AuNi5Se8 (F-43m), neutral Se vacancy (next to 4 Ni), 28-atom cell | HSE12s | near-Fermi-level density of states (DOS, window half-width ≈ 0.4 eV): 0.363 states/eV per atom
Ag₂PdO₂ (C2/m) | r2SCAN | cell volume per atom: 13.5 Å^3/atom [experiment: Ag2PdO2 (Immm): volume = 13.56 Å³/atom (diffraction)]
Zr2TiGeO8 (P1), neutral Zr vacancy (site 1 of 2), 36-atom cell | HSE06 | mean outward displacement of first-shell atoms from the defect site: 0.238 Å | maximum host-atom displacement: 0.838 Å
Ru₄Ir₅ (I4/mmm), neutral Ru vacancy, 27-atom supercell | PBEsol | near-Fermi-level density of states (DOS, window half-width ≈ 0.4 eV): 1.005 states/eV per atom
D019 Mn₃Ge, Ge-site Be, sublattice concentration 1/6 | HSE12s | near-Fermi-level density of states (DOS, window half-width ≈ 0.4 eV): 0.477 states/eV per atom | spin polarization near E_F: -53.77 % | net spin magnetic moment per cell: 74.17 μB | largest local spin magnetic moment μ_spin: 4.228 μB
ZrPd₉Sb₂ (P4/mmm), neutral antisite Zr on the Sb sublattice, 24-atom supercell, referenced to the pure elements | rVV10 (remark: doubtful: it includes the strain energy of another functional's geometry) | ΔE_f: -1.98 eV
V₅Co₈ (101̄1) (R3̄m), 7.8 Å thick film | PBEsol (remark: doubtful: the cells may be in different spin or electronic states, so their differences needn't come from the stated change) | near-Fermi-level density of states (DOS, window half-width ≈ 0.2 eV): 1.350 states/eV per atom | spin polarization near E_F: -20.34 %
WMo₂Al (Fm3̄m), neutral antisite Mo on the Al sublattice, 32-atom supercell | PBEsol | near-Fermi-level density of states (DOS, window half-width ≈ 0.4 eV): 0.849 states/eV per atom
K₂HSBr (010) (P2₁/m), 9.6 Å thick film | HSE06 | slab thickness between the outermost nuclei: 8.259 Å | minimum nearest-neighbour distance: 1.344 Å
Ca₂IrInN (P4/mmm), Ir-site Rh, sublattice concentration 1/6 | PBEsol | near-Fermi-level density of states (DOS, window half-width ≈ 0.4 eV): 0.447 states/eV per atom
Cd₅ZnS₄Te₂ (P3m1), neutral S vacancy (site 3 of 4), 36-atom supercell | HSEsol | calculated largest spacing between adjacent energy levels near the Fermi level: 0.674 eV | calculated energy gap between occupied and unoccupied states: 0.674 eV
Mg5AgIn4 (P4/mmm), neutral Ag vacancy, 40-atom cell | r2SCAN (remark: doubtful) | near-Fermi-level density of states (DOS, window half-width ≈ 0.4 eV): 0.322 states/eV per atom
Zr₂Nb₂C₃ (112̄0) (R3̄m), 8.0 Å thick film | v2-sregTM | near-Fermi-level density of states (DOS, window half-width ≈ 0.2 eV): 0.632 states/eV per atom
Mo₂WPt₆Ni₃ (Cmmm) | HSE06 | cell volume per atom: 14.0 Å^3/atom
PtAgBi₂O₆ (R3), O-site P (4-fold site), sublattice concentration 1/18 | SevenNet-l3i5 (machine-learned potential) | ΔE_sub: 2.05 eV
CoNi₇ (P6̄m2), neutral B in an interstitial position, Ni-rich limit, 24-atom supercell | optPBE-vdW (remark: doubtful: it includes the strain energy of another functional's geometry) | ΔE_f: 0.88 eV
Zr₄IrRhCo₂ (Amm2) | r2SCAN | incompressibility: 169 GPa
rock-salt ZrN (Fm-3m), Rh substituting for Zr, 1 in 16 | PET-OMat-S (machine-learned potential) | ΔE_sub: 4.36 eV
RuPtP (F-43m), (110) surface, 3.9 Å film | PBEsol | calculated band gap E_g: 0.00 eV
PbCN₂ (Pnma), atomically thin sheet, layer number N = 1 | r²SCAN+rVV10 | average nearest-neighbor distance ⟨d_NN⟩: 1.501 Å | vertical distance between the top and bottom atoms: 3.202 Å | cell parameter a: 3.851 Å | lattice constant b: 5.503 Å
Pd₂Au₅Ag₂, (001) slab, approximately 8 Å thick, indexed in the ordered unit cell, with Hg on the outermost Au sites | PBEsol | calculated band gap E_g: 0.00 eV
K₂HOBr (100) (P2₁/m), 12.6 Å thick film | HSE06 | slab thickness between the outermost nuclei: 10.42 Å | minimum nearest-neighbour distance: 0.961 Å
LaYSbO₂ (I4mm), O-site N, sublattice concentration 1/10 | BEEF-vdW | near-Fermi-level density of states (DOS, window half-width ≈ 0.4 eV): 0.182 states/eV per atom
HgGeSe (P3m1) | PBEsol | cell volume per atom: 23.1 Å^3/atom
Ti₂Bi (100) (I4/mmm), 4.1 Å thick film | r2SCAN | near-Fermi-level density of states (DOS, window half-width ≈ 0.2 eV): 1.899 states/eV per atom
MnNi₆Sb (P6̄m2) | SevenNet-l3i5 (machine-learned potential) (remark: not the ground state) | polycrystalline shear modulus in the Voigt-Reuss-Hill approximation: 48.65 GPa | Young's modulus (Voigt–Reuss–Hill average): 133.8 GPa | C11: 255.8 GPa | C12: 154.2 GPa | C13: 131.7 GPa | C33: 260.1 GPa
WMo₁₅ (Cmmm) | PBEsol | near-Fermi-level density of states (DOS, window half-width ≈ 0.4 eV): 0.650 states/eV per atom
La₂Ru₂GeSi (P4mm) | r²SCAN+SOC | cell volume per atom: 21.9 Å^3/atom
NaCdSbS₃ (110) (C2/c), 8.5 Å thick film | HISS | calculated band gap E_g: 1.39 eV
Sc3VIr12 (Im-3m) | PBEsol | cell volume per atom: 14.5 Å^3/atom
TiOBr (Pmmn) | LDA | near-Fermi-level density of states (DOS, window half-width ≈ 0.4 eV): 0.548 states/eV per atom
InGa₅Al₂N₈ (P4̄2m), neutral Al vacancy (site 2 of 2), 32-atom supercell | r2SCAN | mean outward displacement of first-shell atoms from the defect site: 0.298 Å | maximum host-atom displacement: 0.298 Å